| Compound | Space group | Case | expt. | Method | Remark | Isotropic average of the lattice thermal conductivity tensor at 300 K [W/m-K] | κL (⊥ c, 300 K) [W/m-K] | κph ∥ c at 300 K [W/m-K] | Directionally averaged lattice thermal conductivity at 300 K without isotope scattering [W/m-K] |
|---|---|---|---|---|---|---|---|---|---|
| S₂Sn | #122 | - | S2Sn (P-3m1): thermal conductivity 3.45 W/(m K) (nanostructure, 16 nm, in the basal plane, 295 K, microfabricated thermoelectric measurement platform) | PET-OMat-S (machine-learned potential) | doubtful: it relaxed to a cell whose proportions differ from the given one's by over 8% | 2.009 | 1.914 | 2.201 | 2.030 |
| otavite (CCdO₃) | #167 | at 6 GPa | - | PET-OMAD-S (machine-learned potential) | - | 3.762 | 3.663 | 3.960 | 3.784 |